Simulation summary

[r2SCAN meta-GGA] SrPdRhGe₂ (space group No. 119): formation energy from the elements = -0.8 eV atom⁻¹
[TM] BeMgZn₂Te₄ (space group No. 111): calculated E_g = 2.0 eV
[HSE06 hybrid DFT] Mg₆S₃OSe₂ (space group No. 1): calculated E_g = 3.2 eV
[optPBE-vdW] ordered In₁.₅Ga₀.₅S₂Te (space group No. 8): V/N = 31 Å³ per atom
[BLYP+U] anti-ThCr2Si2-type Gd₂BiO₂, -1% biaxial strain in the (001) plane: DOS within ~0.2 eV of E_F = 0.128 states/eV per atom, spin polarization ratio near the Fermi energy = -0.96 %, largest local magnetic moment (spin contribution) = 6.847 μ_B
[DFT (PBEsol)] CuGaO₂ (space group No. 12): V/N = 11 Å³ per atom; vs experimental value: CuGaO2 (R-3m): volume = 11.32 Å³/atom (diffraction)
[PET-OMat-S (machine-learned potential)] Sn₃Si₆C (space group No. 44), +1% biaxial strain in the (001) plane: lowest zone-center optical phonon frequency (negative if imaginary) = 53.27 1/cm
[r²SCANh] Pb₃O₄ (space group No. 55), +3% uniaxial strain along [010]: calculated lowest direct bandgap = 2.529 eV
[HSE06 hybrid DFT] AlSc2In2N5 (space group Imm2): calculated E_g = 2.7 eV
[HSE12s] AgCu₂Sn₂ (space group No. 187) (remark: without LO-TO splitting): maximum zone-center phonon frequency (no LO-TO splitting) = 192 1/cm
[DFT (PBEsol)] Y₂ScGaN (space group No. 123): bulk resistivity at room temperature = 31 uOhm cm
[r2SCAN meta-GGA] Ti₂SiN (space group No. 160): formation energy from the elements = -1.3 eV atom⁻¹
[CHGNet 0.3.0 (machine-learned potential)] RbNiAsF₆ (space group No. 143) (remark: doubtful): elastic tensor component C44 = 5.98 GPa, Hill-averaged Poisson ratio = 0.343, polycrystalline longitudinal sound velocity = 3.303 km s⁻¹, v_t (polycrystal) = 1.614 km s⁻¹, θ_D from the mean sound velocity = 205.9 K
[rVV10] CrBr₂Cl (space group No. 1) (remark: doubtful): m_e* = 1.94 m₀
[PBEsol+DMFT] VWCN (space group Pm): maximum PM-phase persistent d-shell moment = 0.042 μ_B, max. instantaneous d moment = 1.712 μ_B, quasiparticle mass enhancement = 1.144
[HSE06 hybrid DFT] AcGaF6 (space group R-3m): lowest zone-center optical phonon frequency (negative if imaginary) = -35.34 1/cm
[r²SCAN+rVV10] W2C (space group R-3m): DOS within ~0.2 eV of E_F = 0.428 states/eV per atom, mean Fermi speed = 6.335 10⁵ m/s
[WC] TiPt2Se6 (space group P-3m1), at 8 GPa: DOS within ~0.2 eV of E_F = 0.291 states/eV per atom
[DFT-LDA] LiPtAl2 (space group Fm-3m): DOS within ~0.2 eV of E_F = 0.238 states/eV per atom, mean Fermi speed = 10.02 10⁵ m/s
[PET-OMAD-S (machine-learned potential)] Pd₃Mg (space group No. 139) (remark: without LO-TO splitting): maximum zone-center phonon frequency (no LO-TO splitting) = 266 1/cm
[DFT (PBEsol)] InGeI₂Br (space group No. 8): v_t (polycrystal) = 1.278 km s⁻¹, θ_D from the mean sound velocity = 130.2 K
[HSE06 hybrid DFT] Ti₂V₃Mn (space group No. 166): DOS within ~0.2 eV of E_F = 0.831 states/eV per atom
[DFT-LDA] Ti₂MoAu (space group No. 225): V/N = 15 Å³ per atom
[HSE06 hybrid DFT] Mn₂GaSi (space group No. 65): DOS within ~0.4 eV of E_F = 0.457 states/eV per atom, spin polarization ratio near the Fermi energy = -37.96 %, largest local magnetic moment (spin contribution) = 4.170 μ_B